formula; symmetry; experiment; method; a-axis length [Å]; cell length c [Å]; density ρ [g/cm³]; average distance from each atom to its closest neighbor [Å]; minimum first-shell distance around O [Å]; longest O bond length in the first coordination shell [Å]
Bi2OS2; P4/nmm; a = 3.961, c = 13.808 Å (powder XRD); HSE06+D3; 3.930; 13.97; 7.668; 2.488; 2.327; 2.327